Calculated properties

Crystal & Space group & System & lab value & Theory & Remark & Result \\
\hline
Ti2Ga & P63/mmc & -1% uniaxial strain along [11-20] & - & PW91 & - & average DOS within approximately ±0.2 eV of the Fermi level 1.191 states/eV per atom \\
L10 CoPt & P4/mmm & - & ordered moment = 1.7 μB (for Co, on a powder) & LAK & - & average DOS within approximately ±0.2 eV of the Fermi level 0.727 states/eV per atom; Fermi velocity averaged over the Fermi surface 4.632 10⁵ m/s; electron spin polarization in an energy window around E$_{F}$ -64.02 %; largest local spin magnetic moment μ$_{spin}$ 2.253 Bohr magnetons \\
CuAlO2 & P3m1 & - & - & SCAN & doubtful & average DOS within approximately ±0.2 eV of the Fermi level 0.248 states/eV per atom \\
ordered PtGe$_{0.25}$Si$_{0.75}$ & Pm & - & - & revPBE & - & average DOS within approximately ±0.2 eV of the Fermi level 0.250 states/eV per atom \\